DFT results

- L10 CoNi: PET-OMat-S (machine-learned potential) formation energy 0.0 eV per atom
- SiIn [F-43m]: PET-MAD-S 1.6 (machine-learned potential) formation energy 0.5 eV per atom
- Pt2CoPdSi8 [R-3m]: MACE-MPA-0 (machine-learned potential) formation energy -0.4 eV per atom
- clinoenstatite (MgSiO3): r²SCAN formation energy -3.1 eV per atom [measured: formation enthalpy = -3.21 eV/atom (298 K, Kubaschewski's thermochemical tables)]
- TiW2AlCo8 [P3m1]: SevenNet-l3i5 (machine-learned potential) formation energy -0.2 eV per atom
- Ag6InSn [P4/mmm]: MACE-MPA-0 (machine-learned potential) formation energy 0.0 eV per atom
- BiSb [P2_1/m]: MACE-MPA-0 (machine-learned potential) formation energy 0.0 eV per atom
- Ti4AlN3 [P6_3/mmc]: PBE formation energy -1.5 eV per atom